Calculated properties

r²SCAN run on CsBa₂Pd₂Si₁₅ (space group F-43m, #216) finished: shear modulus = 35 GPa, Young's modulus = 90 GPa
r²SCAN run on K3V5O14 (space group P31m) finished: formation energy = -2.54 eV/atom
HSE run on CsMg3GeSb (space group P4/nmm) finished: volume = 28.9 Å³/atom
Boltzmann equation in PET-MAD, on a structure that the potential relaxed and DFT didn't run on YHfONSe (space group P-3m1, #164), temperature: 300 finished: mean lattice thermal conductivity at 300 K by the Boltzmann equation in a learned potential = 8.70 W/(m K), lattice thermal conductivity in its best direction at 300 K by the Boltzmann equation in a learned potential = 11.13 W/(m K), lattice thermal conductivity in its worst direction at 300 K by the Boltzmann equation in a learned potential = 3.84 W/(m K), ratio of the best direction's lattice thermal conductivity to the worst's at 300 K by the Boltzmann equation in a learned potential = 2.90, mean lattice thermal conductivity with one isotope of each element at 300 K by the Boltzmann equation in a learned potential = 9.21 W/(m K), mean width of the phonons, as a share of their frequency, at 300 K by the Boltzmann equation in a learned potential = 0.95 %
DD-r2SCANH with spin-orbit coupling run on AgCu₂TaTe₄ (space group P-42m, #111) finished: calculated band gap = 1.70 eV
r²SCAN run on MoO₂ (space group I4₁/a, #88) finished: shear modulus = 131 GPa, Young's modulus = 341 GPa
r2SCAN+U run on Nd₂WO₆ (space group C2/c, #15) finished: formation energy = -3.22 eV/atom; vs expt.: formation enthalpy = -3.26 eV/atom
r2SCAN, static, by perturbation theory run on NbOI₂ (space group C2, #5) finished: largest static d for like polarisations = 37.92 pm/V, powder-averaged static d = 16.71 pm/V
r2SCAN+U run on PtTiO₄ (space group Cmmm, #65), temperature: 300 finished: lattice thermal conductivity along c at 300 K by the Boltzmann equation in r2SCAN+U = 49.96 W/(m K)
HSE run on ZnGa₂GeN₄ (space group Pmn2₁, #31) finished: calculated band gap = 3.23 eV; vs expt.: ZnGa2GeN4 (alloy, P63mc): band gap = 3.02 eV
r2SCAN+rVV10 run on Li₂Mg₂S₃ (space group R-3m, #166) finished: density = 2.31 g/cm³, energy above competing phases = 22 meV/atom, cohesive energy = 3.90 eV/atom
r²SCAN run on Cs₂TiSnMo₂O₈(AsO₄)₂ (space group P-1, #2) finished: density = 3.99 g/cm³, energy above competing phases = 31 meV/atom, cohesive energy = 5.04 eV/atom
r2SCAN, from the optical spectrum run on Ag₅Br₂Cl₄ (space group R-3m, #166) finished: plasma energy of the free electrons = 1.61 eV
r2SCAN+U run on Li5CuO3 (space group Imm2) finished: shear modulus = 56 GPa, Young's modulus = 141 GPa
GGA-PBEsol run on MoTc2Ga (space group Fm-3m) finished: volume = 14.3 Å³/atom
r²SCAN run on LiAg₂O₃ (space group Pmmn, #59) finished: net magnetic moment = 0.00 μB/atom
r²SCAN run on Be₁₆BC₇ (space group R3m, #160) finished: volume = 6.9 Å³/atom
r²SCAN run on SiC₃ (space group F-43m, #216) finished: volume = 14.3 Å³/atom
r2SCAN+rVV10 run on B3AsSe2 (space group P3m1) finished: volume = 15.4 Å³/atom
r²SCAN run on ScMg₃Al₄B₁₆ (space group P6/mmm, #191), spin-orbit: if heavy finished: phonon-limited resistivity at 300 K along the best direction in r2SCAN, with any correction for spin-orbit coupling = 6.15 μΩ cm, ratio of the highest to the lowest resistivity by direction in r2SCAN, with any correction for spin-orbit coupling = 1.13, phonon-limited resistivity at 77 K by Ziman's formula = 0.19 μΩ cm, rise of the phonon-limited resistivity with temperature at 300 K in r2SCAN, with any correction for spin-orbit coupling = 0.584 % per K, Drude lifetime of the electrons at 300 K in r2SCAN, with any correction for spin-orbit coupling = 38.5 fs, plasma energy in r2SCAN, with any correction for spin-orbit coupling = 4.46 eV
HSE run on BaSrAgInP₂H₂ (space group Pmna, #53) finished: calculated least direct gap = 1.75 eV
r2SCAN+rVV10 run on Bi₂As (space group Imma, #74) finished: volume = 31.6 Å³/atom
r²SCAN run on NbTeS₄ (space group P2₁/c, #14) finished: width of the hyperbolic range of photon energy = 1.77 eV, chroma C* = 14, lightness L* = 58, redness a* = 13, yellowness b* = 4, least plasma energy over polarisations = 0.42 eV
r²SCAN run on Ti₄SbN₄ (space group I4/mmm, #139) finished: ratio of the second-greatest to the greatest of the three principal plasma energies = 1, share of sunlight that a flat surface absorbs = 31 %, transmittance of daylight through a film 10 nm thick = 46 %, plasmonic quality −ε1/ε2 at 800 nm = 1.41, reflectance at 800 nm = 76 %, contrast of the reflectance between polarisations at 800 nm = 26 points